formula; space group; theory; result; experiment
AgTe2I; P21; r²SCAN+rVV10; "density 6.00 g/cm³; energy above competing phases 10 meV/atom; cohesive energy 2.55 eV/atom"; -
luzonite (Cu3AsS4); -; HSEsol; formation energy -0.33 eV/atom; Cu3AsS4 (enargite, Pmn21): formation enthalpy = -179 kJ/mol (298.15 K)
SnRb4O4; #2; GGA-PBE; volume 23.7 Å³/atom; volume = 22.45 Å³/atom (293 K, diffraction)
Cs2LiCoCl6; R-3m; r²SCAN+rVV10; net magnetic moment 0.00 μB/atom; -